First-principles data

crystal, symmetry, case, experiment, theory, remark, computed energy band gap [eV]
Pb₂HfTiO₆, P4/mmm, 6 GPa, -, GGA-PBEsol, -, 1.60
GaAl2P3, I-4m2, +1% biaxial strain in the (100) plane, -, GGA-PBEsol, -, 1.38
Ga₃AlSbPAs₂, Pm, (001)-plane biaxial strain: +1.5%, -, PBE0@PBE, -, 1.70
yttrium scandate, R-3c, -, YScO3 (amorphous): band gap = 6.0 eV (film), HSE, -, 5.44
ordered W₀.₅Mo₀.₅Se₂, -, 2D sheet, -, RPBE, -, 1.40
Hf₃SiO₈, Immm, -, -, HSE06@PBE, -, 4.61
TiW, Cmmm, "+3% biaxial strain in the (010) plane, other dimensions held", -, GGA-PBE, -, 0.00
Ba₅P₄, Pnma, +1.6% uniaxial deformation along [001], -, vdW-DF-cx, -, 0.95
LiInO2, I41/amd, -, "optical gap = 4.0 eV (from a Tauc plot, at an unstated temperature, by diffuse reflectance, on a powder)", HSE06@PBE, -, 3.31
Sn₃Ge₄Se₇, C2/m, -, -, HSEsol, "doubtful: the step to a band edge, which was taken from another method's bands, may not hold here", 0.00
InNbS₂Se₂, P3m1, -, -, GGA-PBE, -, 0.00
ordered Mg₁.₅Cd₁.₅As₂, P-42m, constrained to the Mg₃Cd₃P₄ lattice, -, PBE0, -, 1.62
SiGe, Imm2, +2% biaxial strain in the (001) plane, "Si0.5Ge0.5 (alloy, amorphous): optical gap = 1.43 eV (film, hydrogenated a-Si,Ge:H, about 50 at.% Ge, magnetron sputtered, Tauc plot)", GFN1-xTB (tight binding), -, 0.00
tantalum pentoxide, I4/mmm, -, Ta2O5 (phase not stated): band gap = 3.9 eV, DFT-LDA, -, 1.53
PbZrO₂Se, P4/mmm, -, -, r²SCAN, -, 1.34
CsCl-type ruthenium aluminide, -, (001)-plane biaxial strain: -1.5%, "unstrained RuAl (Pm-3m): band gap = 0 eV (metallic, no gap)", r²SCAN, -, 0.00